Computed values

[r²SCAN] Pt2Cu3 [R-3m, no. 166]: average volume per atom = 13.3 Å^3/atom
[HSE] Sm4O4Se3 [Amm2, no. 38] (remark: 4f levels left out): calculated minimum direct band gap = 2.14 eV; vs experiment: band gap = 1.9 eV (diffuse reflectance)
[r²SCAN+rVV10] CdWN2 [P63/mmc, no. 194]: elastic shear modulus = 65 GPa, tensile modulus = 175 GPa
[r²SCAN+rVV10] La4Pd3Bi8(114) surface [P-4m2, no. 115]: surface energy σ = 0.91 J/m2
[HSE06, as a correction to r²SCAN+rVV10] RbAlO2 [Fd-3m], (111) surface (remark: from the mean of two faces 0.8 eV apart; about 0.7 eV less on a face of like energy; the crystal distorts in a learned potential): HSE06 ionization potential = 5.51 eV, depth of the HSE06 conduction band edge below the vacuum level at the most stable surface = 0.30 eV
[r²SCAN+U] Nd8YCr7O24 [P-1, no. 2]: average volume per atom = 12.0 Å^3/atom
[r²SCAN+U] Magnéli phase Ti9O17(10-4) surface: adsorption energy for H2O bound to a cationic metal or metalloid centre = -1.62 eV, adsorption energy for CO bound to a cationic metal or metalloid centre = -0.91 eV, ΔΔE_ads(CO − H2O) at a metal/metalloid ion site = 0.72 eV
[the study of a defect (r²SCAN, against HSE06's band edges)] Ca6Si2O [P21/c], interstitial Li: E_f(defect) at E_F = (E_V + E_C)/2 for the most favorable chemical potentials = 1.24 eV, energy to form the interstitial from its elemental reservoir at a mid-gap Fermi level = 1.21 eV
[HSEsol] Ge38BiSb7I8 [R3, no. 146]: formation energy = -0.09 eV atom⁻¹
[r²SCAN+U] Ca7Ni12VO32 [P1, no. 1]: elastic shear modulus = 55 GPa, tensile modulus = 145 GPa
[r²SCAN] Tb3Al(111) surface [Pm-3m, no. 221]: E_vac − E_F = 3.46 eV
[r²SCAN+rVV10] RuIn31Sb32 [P-43m, no. 215]: formation energy = -0.17 eV atom⁻¹
[r²SCAN] TiCrC2(10-14) surface [R-3m, no. 166]: surface energy σ = 1.52 J/m2
[r²SCAN] yttrium hexacyanocobaltate(10-10) surface [P63/mmc, no. 194], no spin: surface energy σ = 0.67 J/m2
[r²SCAN+rVV10] bixbyite scandium(III) oxide, no spin: calculated minimum direct band gap = 4.43 eV; vs experiment: Sc2O3 (Ia-3): band gap = 5.7 eV
[GGA-PBEsol] Sc6Mg2C(110) surface [Fm-3m, no. 225]: surface energy σ = 1.46 J/m2
[RPBE] MnP-type iridium monosilicide(011) surface [Pnma, no. 62] (remark: on (011), next to Ir): DFT-RPBE H2 dissociation barrier starting from the gas-phase molecule = 0.22 eV, H2 dissociation TS energy (RPBE) = 0.22 eV, final-state energy E_FS for H2 dissociation (adjacent fragments, RPBE) = 0.05 eV
[an optimally tuned hybrid with spin-orbit coupling] Cs2AgNbS4 [Fddd, no. 70]: calculated energy band gap = 4.01 eV
[GGA-PBEsol] ordered Zr0.75Ti0.25N [R-3m, no. 166], He_i center: He–host binding energy for a single guest atom = -4.01 eV, lattice volume expansion due to a single helium interstitial = 6.5 Å^3, total magnetic moment of the cell with one extra He atom relative to the pristine cell = 0.00 μB
[r²SCAN] Pd3S2 [R32, no. 155]: elastic shear modulus = 34 GPa, tensile modulus = 93 GPa
[r²SCAN] ordered Ag2InBSe0.125S3.875 [P1, no. 1]: K_0 = 73 GPa
[r²SCAN] Rb2Pb4O7 [P-1, no. 2]: K_0 = 40 GPa
[the study of a defect (r²SCAN+rVV10, against HSE06's band edges)] ordered Hg0.25Zn0.75Se [Pmn21, no. 31], P_Se center: E_f(defect) at E_F = (E_V + E_C)/2 for the most favorable chemical potentials = 1.00 eV
[r²SCAN] TaNiP2(011) surface [Pnma, no. 62], no spin: E_vac − E_F = 5.29 eV